C24H14N2O2S2 (P21/c) by HSE06+D3 => lattice parameter a 6.659 Å, length of lattice vector b 4.792 Å, unit cell dimension c 28.79 Å, density 1.543 g/cm³, mean nearest-neighbour distance 1.184 Å, β (conventional cell) 92.13 ° [experiment: a = 6.732, b = 4.781, c = 28.098 Å (single crystal, 100 K, synchrotron single-crystal X-ray diffraction, on the paper's own axes)]
Mg2VO3 (Immm), +1% uniaxial strain along [010] by DFT (PBEsol) => harmonic mean of the directional hole effective masses 2.006 m₀, largest local spin magnetic moment μ_spin 2.306 Bohr magnetons, ΔE vs. the undeformed cell 0.823 meV/atom, uniaxial stress (tension positive) 3.054 GPa
Sr4PbTe5 (I4/mmm) by HSE06 hybrid DFT => calculated smallest direct gap 1.881 eV
Al6NP4As (P3m1) by r2SCAN meta-GGA => formation enthalpy -0.68 eV atom⁻¹
Hg2Zn5S5Se2 (R3m), +0.8% biaxial strain in the (0001) plane by r2SCAN meta-GGA => average electron effective mass 0.13 m₀
antimony(V) chloride (SbCl5) (P21/c), at 3 GPa by r2SCAN+D3(BJ) (remark: doubtful) => average electron effective mass 2.27 m₀
Ag7Ge (Fm-3m), under biaxial strain of +0.5% in the (001) plane by TPSS => electronic DOS in a window of about ±0.2 eV centered on the Fermi energy 0.278 states/eV per atom
RbCdCl2Br (P4/mmm), +2% [001] uniaxial strain by HSE06 hybrid DFT => volume 30.8 Å³ per atom
Ta6NiAl (Pm-3) by HSE06 hybrid DFT => formation enthalpy -0.06 eV atom⁻¹
CoNi2CuSn4 (P3m1) by DFT (PBEsol) => volume 17.0 Å³ per atom
VCu3 (Fm-3m) by DFT (PBEsol) => softest optical mode frequency at q = 0 (negative if unstable) 183.3 1/cm
C8H26Al2N4 (P-1), at 6 GPa by r2SCAN+D3(BJ) => longest Al–X distance (X = first-shell neighbor) 1.566 Å, relative volume change -21.71 %
CeRu2As2 (I4/mmm) by PBEsol+SOC => electronic DOS in a window of about ±0.2 eV centered on the Fermi energy 1.336 states/eV per atom, largest local spin magnetic moment μ_spin 0.407 Bohr magnetons, largest magnitude of the atomic orbital moment μL 0.377 Bohr magnetons
Y2PdAu3Ga4 (P-4m2) by DFT (PBEsol) => volume 18.8 Å³ per atom
elemental nitrogen (N) (C2/c), at 6 GPa by PET-MAD-S 1.6+D3(BJ) (machine-learned potential) => volume 13.8 Å³ per atom
Ti5Al3 (I4/mcm) by DFT (PBEsol) => spin polarization near EF -5.26 %, largest local spin magnetic moment μ_spin 0.371 Bohr magnetons
Mo3S4Se2 (Cm) by PBEsol+DMFT => max. long-lived d moment (PM state) 0.059 Bohr magnetons, max. instantaneous d moment 1.733 Bohr magnetons
gold trichloride (AuCl3) (P21/c), under biaxial strain of +3% in the (001) plane by r2SCAN+D3(BJ) (remark: doubtful) => harmonic mean of the directional hole effective masses 2.363 m₀
EuAuZn2Ge (I4mm) by DFT (PBEsol) (remark: doubtful) => electronic DOS in a window of about ±0.2 eV centered on the Fermi energy 1.282 states/eV per atom
RhNi4 (I4/mmm) by PBEsol+SOC => electronic DOS in a window of about ±0.2 eV centered on the Fermi energy 1.635 states/eV per atom, largest local spin magnetic moment μ_spin 0.669 Bohr magnetons, largest magnitude of the atomic orbital moment μL 0.056 Bohr magnetons
Ti2Cu3 (I4/mmm), under biaxial strain of -0.5% in the (001) plane by EAM (force field) => volume 14.2 Å³ per atom [experiment: unstrained Ti2Cu3 (I4/mmm): volume 13.77 Å³/atom (diffraction)]
Zr4ZnC2Bi (P-6m2) by HSE06 hybrid DFT (remark: doubtful: it includes the strain energy of another functional's geometry) => formation enthalpy -0.71 eV atom⁻¹
LaOH (F-43m) by HSEsol => calculated band-gap energy 4.65 eV
MnIr4Al5 (P4/mmm) by DFT-LDA => magnetization M 0.13 Bohr magnetons per atom